Within PBE, tetragonal Mn-Co-Sn compound MnCoSn<sub>4</sub> (space group I422) (remark: doubtful) is found to have a volume of 19.4 Å³/atom.
CuInO2 (space group P3m1) (-1.5% biaxial strain in the (0001) plane) was studied in MACE-MPA-0 (machine-learned potential), where its volume equals 14.3 Å³/atom. As measured, unstrained CuInO2 (R-3m) has a volume of 13.60 Å³/atom (diffraction).
Within PBE, NaLaZr2O6 (space group Fm-3m) is found to have a volume of 14.2 Å³/atom.
Within PBEsol, orthorhombic ZnGeN2 (space group Pna21) (-1.5% biaxial strain in the (001) plane) is found to have a volume of 11.1 Å³/atom. When unstrained ZnGeN2 (Pna21) is measured, the volume is 11.40 Å³/atom (diffraction).
AgTaO3 (space group Pm-3m) (-2% biaxial strain in the (001) plane) was studied in CHGNet 0.3.0 (machine-learned potential), where its volume equals 12.4 Å³/atom. When unstrained AgTaO3 (R3c) is measured, the volume is 12.10 Å³/atom (diffraction).
Within CHGNet 0.3.0 (machine-learned potential), MgCd2HgO4 (space group R3m) is found to have a volume of 16.3 Å³/atom.
Within r2SCAN, tetragonal strontium lanthanum aluminate (SrLaAlO<sub>4</sub>) (space group I4mm) is found to have a volume of 12.7 Å³/atom.
Within PBE, B2 RuAl (space group Pm-3m) (at 12 GPa) is found to have a volume of 12.9 Å³/atom. In the lab, RuAl (Pm-3m) at ambient pressure shows a volume of 13.39 Å³/atom (diffraction).
tetragonal rubidium silver bismuth chloride (Rb<sub>2</sub>AgBiCl<sub>6</sub>) (space group P4/mmm) was studied in PET-MAD-S 1.6 (machine-learned potential), where its volume equals 32.0 Å³/atom.
S (space group P3221) was studied in r2SCAN+D3(BJ), where its volume equals 23.8 Å³/atom. Measurements on S (Fddd) find a volume of 25.78 Å³/atom (diffraction).
tetragonal zirconium oxysulfide (space group P4/nmm) (-3% uniaxial strain along [110]) was studied in PET-OMAD-S (machine-learned potential), where its volume equals 13.2 Å³/atom. As measured, unstrained ZrOS (P213) has a volume of 15.40 Å³/atom (diffraction).
orthorhombic zirconium silicate (ZrSiO<sub>4</sub>) (space group Pmma) was studied in SevenNet-0 (machine-learned potential), where its volume equals 23.7 Å³/atom. When ZrSiO4 (I41/amd) is measured, the volume is 10.97 Å³/atom (diffraction).
Within PBEsol, spinel Co<sub>2</sub>ZnS<sub>4</sub> is found to have a volume of 15.2 Å³/atom.
Within PBEsol, monoclinic ordered HfSnS<sub>3.5</sub>Te<sub>0.5</sub> (space group Cm) is found to have a volume of 23.8 Å³/atom.
tetragonal Cd<sub>3</sub>PtSe<sub>3</sub>Te (space group P4/mmm) was studied in PBEsol, where its volume equals 21.9 Å³/atom.
Within SevenNet-0 (machine-learned potential), monoclinic ordered Hf<sub>0.5</sub>Ti<sub>0.5</sub>NbO<sub>4</sub> (space group Pm) (+2.4% uniaxial strain along [100]) is found to have a volume of 12.1 Å³/atom.
orthorhombic Fe-Pt-Pd compound Fe<sub>2</sub>PtPd (space group Pmmm) was studied in PBEsol, where its volume equals 13.4 Å³/atom.
Within CHGNet 0.3.0 (machine-learned potential), B1 lithium chloride is found to have a volume of 17.0 Å³/atom. When it is measured, the volume is 17.00 Å³/atom (diffraction).
YScO3 (space group Pnma) (+3% biaxial strain in the (001) plane) was studied in PBE, where its volume equals 13.0 Å³/atom.
Within rev-vdW-DF2, tetragonal tin bismuth telluride (SnBi<sub>2</sub>Te<sub>4</sub>) (space group I-4m2) (+0.5% uniaxial strain along [001]) is found to have a volume of 36.8 Å³/atom.
Sr2Pd5Cd5 (space group P-6m2) (+1.2% biaxial strain in the (0001) plane) was studied in PBE, where its volume equals 22.4 Å³/atom.
orthorhombic Pt-Cu compound Pt<sub>3</sub>Cu (space group Pmmm) (-2.4% uniaxial strain along [001]) was studied in MEAM (force field), where its volume equals 14.3 Å³/atom.
Within PBEsol, tetragonal Zn<sub>2</sub>Fe<sub>6</sub>CSe (space group P4/mmm) is found to have a volume of 13.2 Å³/atom.
pyrochlore La2Hf2O7 (space group Fd-3m) was studied in PET-OMAD-S (machine-learned potential), where its volume equals 14.2 Å³/atom.
orthorhombic Si<sub>3</sub>Ge<sub>2</sub>Sn (space group Imm2) (+1.2% biaxial strain in the (001) plane) was studied in r2SCAN, where its volume equals 23.5 Å³/atom.
orthorhombic ruthenium disulfide (RuS<sub>2</sub>) (space group Pnnm) was studied in PBEsol, where its volume equals 15.0 Å³/atom. Measurements on RuS2 (Pa-3) find a volume of 14.72 Å³/atom (diffraction).
Within GFN1-xTB (tight binding), WMoSe4 (space group P-6m2) (-1.2% biaxial strain in the (0001) plane) (remark: doubtful: it relaxed to a cell whose proportions differ from the given one's by over 8%) is found to have a volume of 18.9 Å³/atom.
Within PBEsol, Pd5TlAs (space group P4/mmm) (-2% uniaxial strain along [100]) is found to have a volume of 16.1 Å³/atom.
Within PBE, pyrite-type PtBi2 (space group Pa-3) is found to have a volume of 26.6 Å³/atom. Experiment gives PtBi2 (Pa-3) a volume of 25.08 Å³/atom (diffraction).
Within PBE+U, trigonal ordered Rb<sub>1.5</sub>Na<sub>0.5</sub>CoF<sub>4</sub> (space group P-3m1) is found to have a volume of 18.7 Å³/atom.
Within PBE, CrSi2-type tantalum digermanide is found to have a volume of 16.4 Å³/atom. In experiments on it, the volume is 15.79 Å³/atom (diffraction).
monoclinic indium gallium aluminum nitride (InGaAlN<sub>3</sub>) (space group Cc) (+1.6% uniaxial strain along [010]) was studied in PET-OMAD-S (machine-learned potential), where its volume equals 12.3 Å³/atom.